r²SCAN gives SrLi2Ni (space group Cmcm) (with the lattice vectors of SrLi2Pd) a Debye temperature derived from elastic moduli of 247.5 K. HSE06 gives Hf2S (space group P63/mmc) (remark: doubtful) a density of electronic states g(E) within roughly 0.2 eV on either side of the Fermi level of 0.334 states/eV per atom. PBEsol0 predicts that Hg2Zn2SeTe3 (space group P-4m2) has a theoretical band-gap energy of 1.26 eV. PBEsol gives Cs2InCl5 (space group P4/mmm) (remark: without LO-TO splitting) an ω_max(Γ) of 271 cm⁻¹. revTPSS predicts that Mg2LaAs2 (space group P-3m1) (biaxially strained by +4.5% in the (0001) plane) has a density of electronic states g(E) within roughly 0.2 eV on either side of the Fermi level of 0.434 states/eV per atom. PBEsol gives Na2Fe2OSe2 (space group I4/mmm) (spins up-up-down-down) a mean nearest-neighbor separation of 2.350 Å. r²SCAN+SOC predicts that Heusler Mn2VAl (space group Fm-3m) (remark: doubtful) has a density of electronic states g(E) within roughly 0.2 eV on either side of the Fermi level of 0.631 states/eV per atom, a maximum site-projected spin moment of 1.772 μB and a largest orbital moment magnitude on any atom of 0.023 μB. As measured, it has an ordered moment of 1.5 μB (for Mn, give or take 0.3, by neutron diffraction). HSE06 gives Zr2FeAl3 (space group P63/mmc) (remark: not the ground state) a theoretical band-gap energy of 0.00 eV. PET-OMat-S (machine-learned potential) predicts that Fe7Pt2Pd5 (space group P4/mmm) has an atomic volume of 13.8 A^3/atom. PBEsol+DMFT gives NbRu5PtAl5 (space group I-4m2) a long-time d-shell moment in the paramagnet (maximum over sites) of 0.075 μB, a maximum equal-time d-shell moment of 1.652 μB and a mass enhancement factor of 1.109. PET-OMat-S (machine-learned potential) predicts that Sr4Pd3Sn (space group Pmm2) has an atomic volume of 30.2 A^3/atom. HSE06 gives Fe3Sn (space group P6_3/mmc) (biaxially strained by -0.5% in the (10-10) plane) a density of electronic states g(E) within roughly 0.2 eV on either side of the Fermi level of 0.316 states/eV per atom, a spin polarization around the Fermi energy of -24.31 % and a maximum site-projected spin moment of 3.072 μB. In the lab, unstrained Fe3Sn (D0_19, P63/mmc) shows an ordered moment of 2.27 μB (for Fe, 77 K). SevenNet-l3i5 (machine-learned potential) gives Hf6SiGe5 (space group C2) a lowest zone-center optical phonon frequency (negative if imaginary) of 52.45 cm⁻¹. HSE06 gives Rh2ZnPtBi8 (space group I4/mmm) a formation energy of -0.22 eV per atom. r²SCAN gives Cr4SnS8 (space group F-43m) (↑↑↓↓ spin order) a maximum site-projected spin moment of 2.907 μB and a total energy with respect to the solution started from parallel spins of 38.20 meV per Cr atom. HSE03 predicts that NaS (disodium disulfide) (space group Cmce) has a theoretical band-gap energy of 2.73 eV. r²SCAN+D3(BJ) gives ScTaS4 (space group P2/m) a formation energy of -1.61 eV per atom. HSE06 gives SrCaS2O8 (space group R-3) (+0.8% uniaxial strain along [0001]) a unit cell dimension a of 4.965 Å, a c-axis lattice parameter of 22.17 Å, a density of 3.366 g/cm³, a mean nearest-neighbor separation of 1.656 Å, a shortest bond length from O to its first coordination sphere of 1.467 Å and a first-shell O bond distance (max.) of 1.467 Å. vdW-DF-cx predicts that Pt2In3 (space group P-3m1) (ε_[0001] = -4.5%, uniaxial) has an atomic volume of 20.1 A^3/atom. r²SCAN predicts that Zn4S3Te (space group R3m) has an atomic volume of 21.7 A^3/atom. PET-OMat-S (machine-learned potential) gives Ca3Ag2In (space group P4/mmm) a bulk modulus B of 35 GPa. r²SCAN predicts that TaNbNiAl (space group F-43m) (with the lattice vectors of TaMoNiAl) has a bulk modulus B of 199 GPa. optB88-vdW predicts that Ga3BiTe2 (space group I4/mmm) has a density of electronic states g(E) within roughly 0.2 eV on either side of the Fermi level of 0.414 states/eV per atom. PET-OMat-S (machine-learned potential) predicts that Zr2MoGe6 (space group C222) (remark: without LO-TO splitting) has an ω_max(Γ) of 255 cm⁻¹.